Simulation summary

Q: What does HSE06 give for monoclinic AgAlSeTe (Cc)?
A: The computed bandgap is 2.11 eV.

Task: estimate the r2SCAN result for tetragonal MgPt2In (I4/mmm) (under biaxial strain of -1.5% in the (001) plane).
Answer: computed bandgap 0.00 eV

Q: What does HSE06 give for cubic LiCo2Ge (Fm-3m)?
A: The computed bandgap is 0.00 eV.

Task: estimate the DD-r²SCANH result for orthorhombic In3AlP2As2 (Amm2).
Answer: computed bandgap 1.49 eV

In the lab, SrZnO2 (Pnma) shows a band gap of 3.95 eV (nanostructure, optical absorption edge).
Q: What does DD-RSH-CAM+SOC give for rhombohedral SrZnO2 (R-3m) (under biaxial strain of +1% in the (10-10) plane)?
A: The computed bandgap is 5.53 eV.

Task: estimate the HSE06 result for CaFeC (P4/nmm).
Answer: computed bandgap 0.00 eV

Task: estimate the r²SCAN+rVV10 result for tetragonal FrCs4HBr4 (I4/m) (uniaxial strain ∥ [100]: +1.5%).
Answer: computed bandgap 3.31 eV

Task: estimate the HSEsol result for MgCd4Se5 (I-4).
Answer: computed bandgap 1.75 eV

Task: estimate the HSE06 result for rhombohedral LiAuH2 (R-3m) (under uniaxial strain of +3% in the [0001] direction, other dimensions fixed).
Answer: computed bandgap 0.96 eV

Measurements on unstrained Mg2SiO4 (forsterite, Pnma) find a band gap of 8.7 eV (300 K, normal-incidence specular reflectance).
Q: What does evGW0@r²SCAN give for trigonal Mg2SiO4 (P-3m1) (under biaxial strain of +1% in the (0001) plane)?
A: The computed bandgap is 7.97 eV.

Task: estimate the TPSSh result for Pb2Sb2O4BrCl (Amm2).
Answer: computed bandgap 2.58 eV

Q: What does HSE06 give for rhombohedral ScCd3AlO6 (R3m) (under 16 GPa pressure)?
A: The computed bandgap is 2.07 eV.